## PbCdS2 [R-3m]
PET-MAD-S 1.6 (machine-learned potential) results
elastic stiffness constant C44: 29.05 GPa
ν_H: 0.331
aggregate compressional wave velocity V_P: 3.828 km s⁻¹
polycrystalline shear wave velocity: 1.924 km s⁻¹
Θ_D (elastic): 225.0 K

## Sr2H2ClBr [P4mm], [110]–[001] shear strain: +6.75%
hybrid DFT (HSE06) results
computed smallest direct gap: 4.948 eV

## MnRuPt4Al2 [R-3m]
DFT-PBE results
remark: doubtful
density of states within about 0.2 eV of the Fermi energy: 0.807 states/eV per atom
spin polarization P close to the Fermi level: 14.51 %
maximum atom-resolved spin moment: 3.523 μ_B

## MgZnO2 [P3m1]
DFT (LDA) results
mean atomic volume: 11 A^3/atom

## cubic SrSnO3
PET-OMat-S (machine-learned potential) results
B_0: 142 GPa

## CoFe [Cm], +2.4% uniaxial strain along [100]
DFT (LDA) results
total magnetic moment per atom: 2.2 Bohr magnetons per atom
observed: unstrained CoFe (ordered CsCl type, Pm-3m): saturation moment per atom = 2.5 μB (298 K, atomically ordered, approximate value)

## BaPd2P2 [P4/mmm]
DFT-PBE results
remark: doubtful: it includes the strain energy of another functional's geometry
ΔH_f: -0.8 eV atom⁻¹

## MgLiP [P-62m]
PET-OMat-S (machine-learned potential) results
min. optical phonon freq. at Γ (imag. as negative): 114.5 cm-1

## BaSrNb2O6 [Fm-3m]
DFT-PBEsol results
density of states within about 0.2 eV of the Fermi energy: 0.244 states/eV per atom

## CdTe [P6422], +1% uniaxial strain along [0001]
PET-MAD-S 1.6 (machine-learned potential) results
mean atomic volume: 31 A^3/atom
observed: unstrained CdTe (F-43m): volume = 34.01 Å³/atom (diffraction)

## SnSi4C5 [P3m1], +1.5% (0001) biaxial strain
GW (G0W0 from PBE) results
computed smallest direct gap: 3.297 eV

## Pr2MnTiO6 [Fm-3m]
DFT-PBEsol results
remark: not the ground state; doubtful
total magnetic moment per atom: 0.6 Bohr magnetons per atom

## Fe2CoPtNi8 [Amm2]
DFT-PBE results
remark: doubtful: it includes the strain energy of another functional's geometry
ΔH_f: -0.1 eV atom⁻¹

## In2GeSiO7 [Cm], under biaxial strain of +2% in the (010) plane, other dimensions fixed
DFT (r2SCAN) results
electron effective mass m*: 0.30 m₀

## CSiO4 [I41md], +2.4% axial strain in the [110] direction
HSE06@PBE results
computed E_g: 7.0 eV

## hexagonal Co2Ge, at 4.5 GPa
MACE-MPA-0 (machine-learned potential) results
mean atomic volume: 11 A^3/atom

## Zr5NbC3N3 [P3m1]
MACE-MPA-0 (machine-learned potential) results
VRH shear modulus G: 161.9 GPa
polycrystalline Young's modulus (Hill): 402.0 GPa
elastic stiffness constant C11: 473.3 GPa
elastic stiffness constant C12: 153.4 GPa
elastic stiffness constant C13: 156.2 GPa
elastic stiffness constant C33: 455.7 GPa

## YScAlN3 [P3m1], +1.5% (0001) biaxial strain
MACE-MPA-0 (machine-learned potential) results
energy relative to the unstrained structure: 6.697 meV/atom
average in-plane stress (tensile positive): 6.058 GPa

## SnSi7C4Ge4 [P3m1], -1.6% (0001) biaxial strain
DFT-PBEsol results
mean atomic volume: 16 A^3/atom

## In4AlP5 [Cm]
DFT-PBEsol results
computed smallest direct gap: 0.980 eV
observed: Al0.2In0.8P (P63mc): band gap = 1.8 eV (nanostructure, 300 K, broad cathodoluminescence peak assigned to the shell)

## C15 HfV2
optB88-vdW results
mean atomic volume: 16 A^3/atom
observed: volume = 16.80 Å³/atom (diffraction)

## Li2Ge2O5 [Ccc2]
DFT-PBEsol results
volumetric mass density: 3.496 g/cm3
⟨d_NN⟩: 1.780 Å
a-axis length: 5.968 Å
b lattice parameter: 15.33 Å
c lattice constant: 4.967 Å
Ge-site bond length averaged over the 4 nearest neighbours: 1.761 Å

## Nb3N5 [Cmcm], +3.6% uniaxial strain along [100]
DFT-PBE results
electron effective mass m*: 0.39 m₀

## Ni2Si [Pnma], +0.5% uniaxial strain along [001]
DFT-PBEsol results
d_max from Ni to its first coordination shell: 2.683 Å
average transverse strain: -0.177 %

## HfZrO4 [P4/mmm]
DFT-PBEsol results
remark: doubtful
electron effective mass m*: 0.80 m₀

## AlIn3P4 [P-43m]
DFT-PBE results
computed smallest direct gap: 1.066 eV
observed: AlIn3P4 (alloy, P63mc): band gap = 2.05 eV (nanostructure, 300 K, cathodoluminescence)

## HfSiC2 [R3m]
DFT (r2SCAN) results
ΔH_f: -0.2 eV atom⁻¹

## NiAs-type MoN [P63/mmc]
DFT-PBE results
mean atomic volume: 10 A^3/atom
observed: MoN (P63mc): volume = 10.01 Å³/atom (diffraction)

## MgZn3O4 [P3m1], +2% uniaxial strain along [0001]
DFT-PBEsol results
a-axis length: 3.231 Å
c lattice constant: 10.57 Å
volumetric mass density: 4.942 g/cm3
⟨d_NN⟩: 1.977 Å
min. Mg–1NN distance: 1.964 Å
d_max from Mg to its first coordination shell: 1.993 Å

## Mo2Se3Te [P3m1], uniaxial ε_[11-20] = +1%, ε_⊥ = 0
HSE06@PBE results
computed smallest direct gap: 1.630 eV
observed: Mo2Se3Te (alloy, P63/mmc): optical gap = 1.42 eV (1 layer, photoluminescence peak)

## In2GaAlSe6 [R3]
PBEsol+D3 results
remark: doubtful
density of states within about 0.2 eV of the Fermi energy: 0.013 states/eV per atom

## alpha-ZrNBr
MACE-MPA-0+D3(BJ) (machine-learned potential) results
VRH shear modulus G: 28.01 GPa
polycrystalline Young's modulus (Hill): 69.68 GPa
ν_H: 0.244